NaReF6 (Fm-3m) by DFT (PBEsol) => largest spin moment on one atom 1.592 μB, Poisson's ratio (Hill average) 0.331
InMnVF6 (P-31c) by WC => largest spin moment on one atom 4.401 μB
beta-copper pyroarsenate, [001] axis strained uniaxially by +0.8% by r2SCAN meta-GGA => largest spin moment on one atom 0.705 μB, energy relative to the unstrained cell 0.133 meV/atom, uniaxial stress, positive in tension 0.590 GPa
Ag2FeCuP2O8 (P-4), [001] axis strained uniaxially by +3% by DFT (PBEsol) => largest spin moment on one atom 3.542 μB, energy relative to the unstrained cell 0.270 meV/atom, uniaxial stress, positive in tension 0.209 GPa
Na4NpO5 (I4/m) by r2SCAN meta-GGA => largest spin moment on one atom 0.977 μB
VPtS4 (Cm), two-up, one-down spin sequence by rev-vdW-DF2 => largest spin moment on one atom 0.733 μB, energy relative to the parallel start 26.35 meV per V atom, density of states within about 0.4 eV of the Fermi level 0.509 states/eV per atom, spin polarisation near the Fermi level 12.67 %
W3VSe8 (P-6m2), +1.6% biaxial strain in (10-10), no Poisson relaxation by r2SCAN+D3(BJ) => largest spin moment on one atom 1.095 μB
Gd8Hf2CuSb5 (I422) by PBE+U => largest spin moment on one atom 7.140 μB
Ti3VO8 (Pm) by HSE06 hybrid DFT => largest spin moment on one atom 0.969 μB
ZrVSi2O7 (C2), FM by RS-DDH => largest spin moment on one atom 2.659 μB
CsUAuSe3 (Cmcm) by HSE06 hybrid DFT (remark: doubtful: the result may have an error that comes from the set-up or the analysis) => largest spin moment on one atom 1.951 μB
PuO2 (plutonium dioxide) (I41/amd) by PBEsol+U => largest spin moment on one atom 4.207 μB
Mg4MnCd3S4Te4 (Cm), [010] axis strained uniaxially by +4.5% by TPSSh => largest spin moment on one atom 4.445 μB
Cu2CrGaO4 (P-3m1), parallel spins by BLYP => largest spin moment on one atom 2.399 μB
BaTi2GaO6 (Cm) by MS-PBEl => largest spin moment on one atom 0.776 μB
CaCe2O4 (Fd-3m) by HSE06 hybrid DFT => largest spin moment on one atom 0.972 μB
CsK2MnSe4 (I-42m), spiral magnetic structure, 120° turn angle by HSE06 hybrid DFT => largest spin moment on one atom 2.872 μB
ordered MnSe0.2Te0.8 (I-4m2), FM by HSE06 hybrid DFT => largest spin moment on one atom 4.648 μB
CrAs2 (chromium diarsenide) (Pnnm) by r2SCAN meta-GGA (remark: not the ground state) => largest spin moment on one atom 3.076 μB, energy relative to the C2/m structure -211.6 meV/atom
Cs2Co2Si2O7 (Pnn2) by r2SCAN meta-GGA => largest spin moment on one atom 2.610 μB
K2MnS2 (Ibam), +1.5% uniaxial strain along [100] by r2SCAN0 => largest spin moment on one atom 4.486 μB; vs experiment: unstrained K2MnS2 (orthorhombic K2MnS2 type, Ibam): ordered moment 2.279 μB (single crystal, for Mn, 4 K, single-crystal neutron diffraction)
Cs2NaMnH6 (P-3m1), spins parallel by PBEsol+SOC => largest spin moment on one atom 2.069 μB, largest orbital moment on one atom, in size 0.017 μB
LaCmBr3Cl3 (P-6), [11-20] axis strained uniaxially by -1.5% by DFT (PBEsol) => largest spin moment on one atom 6.729 μB, energy relative to the unstrained cell 0.767 meV/atom, uniaxial stress, positive in tension -0.519 GPa
Cr3NbZr2N6 (P3m1), lattice fixed to that of Cr3NbTi2N6 by HSE06 hybrid DFT => largest spin moment on one atom 2.640 μB
Cd4Mn6TeS3Se6 (Pm) by HSE06 hybrid DFT => largest spin moment on one atom 4.524 μB
CuSiF6 (P-1) by PBE0-1/3 => largest spin moment on one atom 0.889 μB
Ca2CrVO6 (C2/m), lattice fixed to that of Ca2CrTaO6 by HSE06 hybrid DFT => largest spin moment on one atom 2.804 μB
Mn2GeCl6 (C2/m), spins up-up-down-down by OFR2 => largest spin moment on one atom 4.479 μB, energy relative to the parallel start -6.132 meV per Mn atom
CrBiSe2 (R-3m) by HSE06 hybrid DFT => largest spin moment on one atom 3.094 μB
AgCr4MnSe8 (F-43m) by sX-LDA => largest spin moment on one atom 4.634 μB
Ba2Fe2O5 (dibarium ferrite) (P4/mmm), parallel spins by MS-PBEl => largest spin moment on one atom 3.513 μB; vs experiment: BaFeO2.5 (monoclinic vacancy-ordered perovskite, P21/c): ordered moment 3.8 μB (for Fe, 300 K, neutron powder diffraction)
BaMn2F6 (P-31m), lattice fixed to that of SrMn2F6 by mBJ => largest spin moment on one atom 4.632 μB